Calculated properties

compound; symmetry; system; method; remark; result; experimental value
Cs2 F6 Pb1 Sn1; R3; -; HSE06; -; calculated least direct gap 4.61 eV; -
bismuth phosphate; I41/amd; -; r2SCAN; without LO-TO splitting; top optical phonon 1018 cm-1; BiPO4 (P21/c): highest zone-centre phonon = 1076 cm⁻¹ (FTIR of powder)
K16 O12 Si7; P-43n; -; r2SCAN; -; calculated Kane energy of the transition across the least direct gap 0.34 eV; -
Al1 In2 Na1 Te4; I222; -; r2SCAN, of the electrons alone; -; "birefringence 0.205; refractive index 3.195"; -
Ba1 Ge1 H1 Sn1; P4/nmm; -; r2SCAN+rVV10; -; net moment 0.00 μB/atom; -
Pd2 Si1 Y1; Pnma; -; r2SCAN; -; root-mean-square Fermi velocity 3.35 10⁵ m/s; -
Li5 Pt2; P4/mbm; -; LDA; -; net moment 0.00 μB/atom; -
Ag1 As1 Cl6 K2; Fm-3m; -; r2SCAN+rVV10; -; mean electron mass 0.36 m_e; -
Ag3 Rb1 S2; P-3m1; -; r2SCAN+rVV10; -; volume 26.9 Å³/atom; Ag3 Rb1 S2 (C2/m): volume = 23.08 Å³/atom (diffraction)
B3 P3 Si2; R3m; -; r2SCAN; -; volume 13.6 Å³/atom; -
C14 Laves phase Na2Ba; P63/mmc; wavelength: 633, thickness: 10; r2SCAN; -; "least plasma energy over polarisations 1.90 eV; ratio of the second-greatest to the greatest of the three principal plasma energies 1; reflectance at 633 nm 76 %; plasmonic quality −ε1/ε2 at 633 nm 1.98; lightness L* 89; redness a* -3"; -
Ge3 Y1; Cmcm; -; linear response in PBEsol; -; electron-phonon coupling λ 0.56; -